DFT results

Crystal  Space group  Method  Atomic volume [A^3/atom]  measured
LaCuOS  P4/nmm  rev-vdW-DF2  16.7  volume = 17.00 Å³/atom (diffraction)
barite-type BaCrO4  -  rev-vdW-DF2  15.3  volume = 15.38 Å³/atom (diffraction)